| compound | symmetry | case | theory | remark | result | experimental value |
|---|---|---|---|---|---|---|
| ordered GaP0.5As0.5 | P3m1, no. 156 | (11-20) surface, film thickness 7.8 Å | HSE06@PBE | - | valence band maximum below the vacuum level 5.72 eV | - |
| plumbous chloride | Fm-3m, no. 225 | (110) surface, film thickness 12.2 Å | RPBE | - | electron affinity (EA) 2.98 eV | - |
| GaAl4As5 | R3m | (11-20) surface, 8.1 Å film | SevenNet-l3i5 (machine-learned potential) | - | surface formation energy 0.64 J/m^2 | - |
| NiPtV | Imm2, no. 44 | lithium dopant on a nickel site, 11.1% Li doping | r2SCAN meta-GGA | - | density of states within about 0.4 eV of the Fermi energy 0.775 states/eV per atom | - |
| Cd2F6Hg | Immm, no. 71 | - | PBE+D3 | doubtful: it includes the strain energy of another functional's geometry | ΔH_f -2.15 eV/atom | - |
| tetragonal yttrium oxide chloride | - | - | PBE0@PBE | - | calculated E_gap 7.46 eV | - |
| Mg2Cd4ZnHgTe8 | Imm2 | neutral Cd vacancy, 32-atom cell | DFT (PBE) | - | mean radial displacement of the defect's first coordination shell (positive outward) -0.171 Å; maximum displacement of a host atom from its unrelaxed position 0.284 Å | - |
| Mo2S7SeW2 | Pm, no. 6 | neutral antisite selenium on the sulfur sublattice (site 6 of 7), 24-atom supercell | HSE06@PBE | - | calculated widest gap in the density of states around E_F 1.275 eV; calculated occupied-unoccupied gap 1.275 eV | - |
| SSeTe2Zn4 | Cm, no. 8 | - | SevenNet-l3i5 (machine-learned potential) | - | bulk modulus B_0 53 GPa | - |
| Pt | Fm-3m | - | DFT (PBE) | - | bulk modulus B_0 249 GPa | bulk modulus = 276 GPa (fcc) |
| AlInO3 | R3c, no. 161 | - | DFT (PBEsol) | - | m_h* (harmonic average over directions) 2.688 m0; VRH shear modulus G 101.8 GPa; VRH-averaged elastic modulus E 257.2 GPa; elastic constant C11 376.0 GPa; elastic constant C12 155.3 GPa; elastic constant C13 92.38 GPa | - |
| Ga8PtZn | - | (010)-cut slab, ~12 Å thick, indexed on the ordered crystal's axes, outermost Ga replaced by Al | DFT (PBE) | - | work function Φ 3.93 eV | - |
| CsTiI3 | Pm-3m | - | SevenNet-l3i5 (machine-learned potential) | - | VRH shear modulus G 10.47 GPa; VRH-averaged elastic modulus E 26.60 GPa; elastic constant C11 37.93 GPa; elastic constant C12 9.96 GPa; elastic constant C44 8.62 GPa; highest Γ-point phonon frequency of the simulation cell 139.5 cm-1 | - |
| GeO8SiSn2 | P1, no. 1 | - | DFT (PBE) | - | CBM effective mass 0.57 m0 | - |
| Sn2Ge4Se3Te3 | Cm | (010) surface, 6.3 Å film | HSE06@PBE | - | electron affinity (EA) 4.01 eV | - |
| ordered Cd0.5Zn0.5S | P3m1, no. 156 | gold dopant on a cadmium site (site 1 of 2), 25% Au doping | HSEsol | - | calculated widest gap in the density of states around E_F 0.809 eV; calculated occupied-unoccupied gap 0.000 eV | - |
| beta-BaZn2As2 | I4/mmm | (101) surface, 7.8 Å film | r2SCAN meta-GGA | - | electron affinity (EA) 3.69 eV | - |
| ordered AlP0.2As0.8 | Cm, no. 8 | - | PBEsol+D3 | doubtful | CBM effective mass 0.31 m0 | - |
| InSe4Ta4Te4 | F-43m, no. 216 | (001) surface, film thickness 5.6 Å | DFT (PBE) | - | work function Φ 4.53 eV | - |
| Ag3H4LiPd2 | Amm2, no. 38 | (010) surface, film thickness 9.2 Å | r2SCAN meta-GGA | - | work function Φ 4.46 eV | - |
| CrB-type tantalum monoboride | - | - | DFT (PBEsol) | - | ΔH_f -0.87 eV/atom | - |
| fcc iridium | Fm-3m, no. 225 | - | r2SCAN meta-GGA | - | density of states within about 0.4 eV of the Fermi energy 0.923 states/eV per atom; VRH shear modulus G 237.0 GPa; VRH-averaged elastic modulus E 588.7 GPa; elastic constant C11 638.4 GPa; elastic constant C12 251.0 GPa; elastic constant C44 271.2 GPa | shear modulus = 214 GPa, Young's modulus = 520 GPa (fcc), C11 = 600 GPa (fcc, single crystal, 298 K), C12 = 242 GPa (single crystal, 300 K), C44 = 256 GPa (single crystal, 300 K) |
| cubic SrTiO3 | Pm-3m | - | SevenNet-l3i5 (machine-learned potential) | - | VRH shear modulus G 99.72 GPa; VRH-averaged elastic modulus E 249.1 GPa; elastic constant C11 300.5 GPa; elastic constant C12 97.94 GPa; elastic constant C44 98.69 GPa; ν_H 0.249 | shear modulus = 116.8 GPa, Young's modulus = 285 GPa, C11 = 318.1 GPa (cubic, single crystal), C12 = 102.5 GPa (cubic, single crystal), C44 = 125 GPa (cubic perovskite, resonant ultrasound spectroscopy), Poisson's ratio = 0.236 |
| GeSb2Se4 | R3m, no. 160 | - | rev-vdW-DF2 | - | a 4.024 Å; c lattice constant 39.00 Å; density 5.758 g cm⁻³; mean nearest-neighbour distance 2.792 Å; average interlayer spacing 13.00 Å | - |